DFT results

When ordered Mg0.5Zn0.5O (P4/nmm, No. 129) (at p = 8 GPa) is calculated with PBEsol on HSE06 bands + SOC, the electron mobility averaged over all directions at 300 K is 286.2 cm²/(V s), the 300 K electron mobility parallel to the basal plane is 294.5 cm²/(V s) and the μe along c at 300 K is 269.6 cm²/(V s).
We ran PBEsol on HSE06 bands + SOC on Sc2GaAlN4 (I-4) (+0.8% biaxial strain in the (001) plane) and found that its electron mobility averaged over all directions at 300 K is 73.46 cm²/(V s), its electron mobility μn (avg. in strained plane, T = 300 K) is 74.23 cm²/(V s) and its electron mobility perpendicular to the strained plane at 300 K is 71.91 cm²/(V s).
When wurtzite AlSb (P63mc) (-0.75% biaxial strain in the (0001) plane) is calculated with PBEsol on HSE06 bands + SOC, the electron mobility averaged over all directions at 300 K is 257.1 cm²/(V s), the electron mobility μn (avg. in strained plane, T = 300 K) is 202.3 cm²/(V s), the electron mobility perpendicular to the strained plane at 300 K is 366.7 cm²/(V s), the directionally averaged hole mobility at 300 K is 993.5 cm²/(V s), the mean μp within the strained plane at T = 300 K is 1280 cm²/(V s) and the hole mobility μh normal to the plane of strain at 300 K is 420.2 cm²/(V s). When unstrained AlSb (cubic, F-43m) is measured, the electron mobility is 200 cm²/(V s) (300 K) and the hole mobility is 420 cm²/(V s) (300 K).
When GaN (-1.2% [11-20] uniaxial strain) is calculated with PBEsol on HSE06 bands + SOC, the electron mobility averaged over all directions at 300 K is 1757 cm²/(V s), the electron mobility μe in the loading direction at T = 300 K is 1763 cm²/(V s), the mean transverse electron mobility (⊥ to the loading axis, 300 K) is 1753 cm²/(V s), the directionally averaged hole mobility at 300 K is 110.8 cm²/(V s), the μh along the stress axis at 300 K is 226.5 cm²/(V s) and the 300 K mobility of holes averaged over directions perpendicular to the stress is 52.91 cm²/(V s). In the lab, unstrained GaN (wurtzite, P63mc) shows an electron mobility of 0.1 m²/(V s) (300 K) and a hole mobility of 30 cm²/(V s).
When Mg3ZnO4 (Cmmm) is calculated with PBEsol on HSE06 bands + SOC, the electron mobility averaged over all directions at 300 K is 240.4 cm²/(V s), the electron mobility μn (avg. in strained plane, T = 300 K) is 245.6 cm²/(V s) and the electron mobility perpendicular to the strained plane at 300 K is 230.2 cm²/(V s).
We ran PBEsol on HSE06 bands + SOC on ordered MgS0.5Se0.5 (R-3m, No. 166) (under biaxial strain of -1% in the (0001) plane) and found that its electron mobility averaged over all directions at 300 K is 145.5 cm²/(V s), its electron mobility μn (avg. in strained plane, T = 300 K) is 143.5 cm²/(V s), its electron mobility perpendicular to the strained plane at 300 K is 149.6 cm²/(V s), its directionally averaged hole mobility at 300 K is 39.60 cm²/(V s), its mean μp within the strained plane at T = 300 K is 56.22 cm²/(V s) and its hole mobility μh normal to the plane of strain at 300 K is 6.366 cm²/(V s).
We ran PBEsol on HSE06 bands + SOC on P (Amm2, No. 38) (under biaxial strain of -1% in the (001) plane) and found that its electron mobility averaged over all directions at 300 K is 173.5 cm²/(V s), its electron mobility μn (avg. in strained plane, T = 300 K) is 181.8 cm²/(V s), its electron mobility perpendicular to the strained plane at 300 K is 157.0 cm²/(V s), its directionally averaged hole mobility at 300 K is 114.7 cm²/(V s), its mean μp within the strained plane at T = 300 K is 97.20 cm²/(V s) and its hole mobility μh normal to the plane of strain at 300 K is 149.6 cm²/(V s). In the lab, unstrained P (Cmce) shows an electron mobility of 220 cm²/(V s) (polycrystal, 295 K, Hall mobility, Hall effect) and a hole mobility of 350 cm²/(V s) (polycrystal, 295 K, Hall mobility, Hall effect).
When CdLiSb (F-43m, No. 216) is calculated with PBEsol on HSE06 bands + SOC, the electron mobility averaged over all directions at 300 K is 2969 cm²/(V s) and the directionally averaged hole mobility at 300 K is 343.8 cm²/(V s).
When Al2PAs (R3m) (+1.5% biaxial strain in the (0001) plane) is calculated with PBEsol on HSE06 bands + SOC, the electron mobility averaged over all directions at 300 K is 432.1 cm²/(V s), the electron mobility μn (avg. in strained plane, T = 300 K) is 465.4 cm²/(V s) and the electron mobility perpendicular to the strained plane at 300 K is 365.5 cm²/(V s).
When SnGa2MgN4 (I-42m, No. 121) is calculated with PBEsol on HSE06 bands + SOC, the electron mobility averaged over all directions at 300 K is 1398 cm²/(V s), the 300 K electron mobility parallel to the basal plane is 1412 cm²/(V s), the μe along c at 300 K is 1368 cm²/(V s), the directionally averaged hole mobility at 300 K is 47.65 cm²/(V s), the 300 K ab-plane hole mobility μh is 48.60 cm²/(V s) and the c-axis hole mobility at 300 K is 45.75 cm²/(V s).
We ran PBEsol on HSE06 bands + SOC on ZnGeP2 (P-4m2, No. 115) (remark: doubtful) and found that its electron mobility averaged over all directions at 300 K is 1525 cm²/(V s), its 300 K electron mobility parallel to the basal plane is 1485 cm²/(V s), its μe along c at 300 K is 1604 cm²/(V s), its electron mobility μn (avg. in strained plane, T = 300 K) is 1485 cm²/(V s), its electron mobility perpendicular to the strained plane at 300 K is 1604 cm²/(V s) and its directionally averaged hole mobility at 300 K is 354.7 cm²/(V s). As measured, ZnGeP2 (I-42d) has a hole mobility of 20 cm²/(V s) (1e+11 carriers per cm³, 298 K).
When wurtzite ZnO (P63mc) (-0.8% biaxial strain in the (11-20) plane) is calculated with PBEsol on HSE06 bands + SOC, the electron mobility averaged over all directions at 300 K is 338.8 cm²/(V s), the electron mobility μn (avg. in strained plane, T = 300 K) is 322.7 cm²/(V s) and the electron mobility perpendicular to the strained plane at 300 K is 370.9 cm²/(V s). When unstrained ZnO (zincite, P63mc) is measured, the electron mobility is 200 cm²/(V s) (lattice mobility).
When ZnBeS2 (R3m, No. 160) (under biaxial strain of -1.6% in the (0001) plane) is calculated with PBEsol on HSE06 bands + SOC, the electron mobility averaged over all directions at 300 K is 175.8 cm²/(V s), the electron mobility μn (avg. in strained plane, T = 300 K) is 157.4 cm²/(V s), the electron mobility perpendicular to the strained plane at 300 K is 212.7 cm²/(V s), the directionally averaged hole mobility at 300 K is 73.20 cm²/(V s), the mean μp within the strained plane at T = 300 K is 92.97 cm²/(V s) and the hole mobility μh normal to the plane of strain at 300 K is 33.66 cm²/(V s).
When Al2InP3 (P3m1) is calculated with PBEsol on HSE06 bands + SOC, the electron mobility averaged over all directions at 300 K is 325.7 cm²/(V s), the 300 K electron mobility parallel to the basal plane is 335.1 cm²/(V s), the μe along c at 300 K is 306.9 cm²/(V s), the directionally averaged hole mobility at 300 K is 109.2 cm²/(V s), the 300 K ab-plane hole mobility μh is 154.0 cm²/(V s) and the c-axis hole mobility at 300 K is 19.72 cm²/(V s).
We ran PBEsol on HSE06 bands + SOC on half-Heusler MgLiP (F-43m, No. 216) and found that its electron mobility averaged over all directions at 300 K is 271.1 cm²/(V s) and its directionally averaged hole mobility at 300 K is 48.44 cm²/(V s).
When α-SnS (Pnma, No. 62) is calculated with PBEsol on HSE06 bands + SOC, the electron mobility averaged over all directions at 300 K is 207.5 cm²/(V s). Measurements on SnS (Pnma) find an electron mobility of 92 cm²/(V s) (single crystal, 1.7e+18 carriers per cm³, 298 K, n-type, S-deficient SnS1-x (Sn:S about 1:0.96)).